DFT results

crystal  space group  system  measured  theory  remark  result
Cs₂CdH₄  No. 139  -  -  PET-MAD-S 1.6+D3(BJ) (machine-learned potential)  -  volume 19.5 Å³ per atom
RhSc₂AlS₆  No. 148  -  -  r2SCAN  doubtful  static dielectric constant 19.5
Hg₂Zn₃S₂Te₃  No. 44  +1% uniaxial strain along [100]  -  Stillinger-Weber (force field)  -  energy relative to the unstrained cell 0.461 meV/atom; uniaxial stress, positive in tension 0.546 GPa
HfZr₂Pd  No. 123  -  -  HSE06  without LO-TO splitting  highest zone-center phonon 178 cm⁻¹
LiAu₂ZnAl  No. 156  -  -  SevenNet-0 (machine-learned potential)  -  shear modulus (Hill average) 13.07 GPa; Young's modulus (Hill average) 36.95 GPa; elastic constant C11 84.69 GPa; elastic constant C12 54.77 GPa; elastic constant C13 59.18 GPa; elastic constant C33 156.6 GPa
GaPO2S2  P1  -  -  HSE06  -  calculated band gap 4.33 eV
Ta₂Nb₃V  No. 166  -  -  TPSS  -  density of states within about 0.4 eV of the Fermi level 1.030 states/eV per atom
Co₃Al₂Ge₂  No. 71  on the lattice of Co3Ga2Ge2  -  HSE03  -  calculated band gap 0.00 eV
MnPtS₄  No. 2  -  -  PBE0  -  largest spin moment on one atom 3.486 μB
Na₂Mg₂SbAs  No. 129  2 + 2 superlattice  -  r2SCAN  -  density 3.212 g/cm³; mean distance to the nearest neighbour 2.879 Å; lattice constant a 4.528 Å; lattice constant c 14.69 Å; mean distance from Sb to its 9 nearest neighbours 3.122 Å; mean distance from As to its 9 nearest neighbours 3.028 Å
Ag₂LiRhH₆  No. 225  -  -  r²SCAN+D3(BJ)-ATM  -  volume 8.6 Å³ per atom
V₆WO₁₂  No. 148  on the lattice of In6WO12  -  PBEsol+DMFT  -  largest lasting moment of a d shell in the paramagnet 1.985 μB; largest instantaneous moment of a d shell 2.158 μB
PdRhCo₃  No. 65  -  -  HSE12  doubtful: the cell isn't fully relaxed  calculated band gap 0.00 eV
Cd3ZnSe2Te2  P3m1  -  -  PET-OMat-S (machine-learned potential)  -  elastic constant C44 14.23 GPa; Poisson's ratio (Hill average) 0.326; longitudinal speed of sound in a polycrystal 3.382 km/s; transverse speed of sound in a polycrystal 1.718 km/s; elastic Debye temperature 181.7 K
Sc2Se3  Pnma  +3% biaxial strain in the (001) plane  -  r2SCAN  -  volume 21.9 Å³ per atom
HgZnSeS  No. 9  +2.4% uniaxial strain along [010], other dimensions held  -  HSE06  -  calculated band gap 1.13 eV
ordered BaTe₀.₂Se₀.₈  No. 71  -  -  rev-vdW-DF2  doubtful  electron effective mass 0.40 electron masses
Hf2SnGeO8  C222  -  -  RS-DDH  -  calculated smallest direct gap 5.665 eV
CuPS  No. 31  -  -  PBEsol  -  volume 15.5 Å³ per atom
TaRh₂Cu  No. 225  -  -  optB86b-vdW  -  formation energy -0.44 eV per atom
Ta₃W₅  No. 229  -  -  LDA  -  density of states within about 0.2 eV of the Fermi level 0.445 states/eV per atom; shear modulus (Hill average) 117.8 GPa; Young's modulus (Hill average) 311.3 GPa; elastic constant C11 472.6 GPa; elastic constant C12 200.5 GPa; elastic constant C44 106.9 GPa
MgCdO2  R3m  -  -  r2SCAN  without LO-TO splitting  highest zone-center phonon 577 cm⁻¹
MgY2Ir2  Immm  at 1.5 GPa  -  r²SCAN+SOC  -  density of states within about 0.2 eV of the Fermi level 0.453 states/eV per atom
TlAsTe₂  No. 160  -  -  RPA@r²SCAN  -  formation energy -0.11 eV per atom
VRhGe  F-43m  -  -  LDA  -  Poisson's ratio (Hill average) 0.355; longitudinal speed of sound in a polycrystal 5.887 km/s; transverse speed of sound in a polycrystal 2.793 km/s; elastic Debye temperature 376.5 K
Ru₂CoAl₃  No. 123  -  -  HISS  -  volume 12.4 Å³ per atom
Ga4AlAs5  R3m  -  -  r²SCAN+rVV10  -  electron effective mass 0.06 electron masses
CaS₂  No. 71  on the lattice of BaS2  -  HSE06  -  calculated smallest direct gap 3.022 eV
KNO₂  No. 38  -  KNO2 (Cm): volume = 18.41 Å³/atom (diffraction)  r2SCAN  -  volume 15.6 Å³ per atom
Zn3In2O6  R3m  +1.5% biaxial strain in the (0001) plane  -  PET-OMAD-S (machine-learned potential)  -  lowest optical phonon at the zone centre (negative if imaginary) 53.30 cm⁻¹
CuAu2AsSe4  I-42m  -  -  PBEsol  -  formation energy 0.04 eV per atom
BeHg₄Te₅  No. 82  -  -  HSE06  without LO-TO splitting  highest zone-center phonon 413 cm⁻¹